Measurements on CsAu (Pm-3m) find a volume of 38.60 Å³/atom (293 K, diffraction).
Task: estimate the r2SCAN result for CsAu (Pnma).
Answer: volume 40.0 A^3/atom

Q: What does r2SCAN give for the lead copper oxide PbCuO₂ (Imma)?
A: The volume is 14.2 A^3/atom.

Q: What does r2SCAN+rVV10 give for Y2Bi2Te5Se (R-3m)?
A: The volume is 33.6 A^3/atom.

Task: estimate the HSEsol result for the rubidium palladium sulfide Rb₂Pd₃S₄ (Fmmm).
Answer: volume 24.3 A^3/atom

Q: What does r2SCAN give for the copper gold telluride CuAuTe₄ (P2/c)?
A: The volume is 27.6 A^3/atom.

Experimentally, HoBi2O4Br (P4/mmm) has a volume of 17.10 Å³/atom (diffraction).
Q: What does r2SCAN+rVV10 give for HoBi2O4Br (P4/mmm)?
A: The volume is 17.0 A^3/atom.

When ZrBr (R-3m) is measured, the volume is 24.86 Å³/atom (diffraction).
Q: What does PBE give for zirconium(I) bromide (R3m)?
A: The volume is 27.9 A^3/atom.

Q: What does r2SCAN give for the lutetium bismuth fluoride LuBiF₆ (P6̄)?
A: The volume is 13.9 A^3/atom.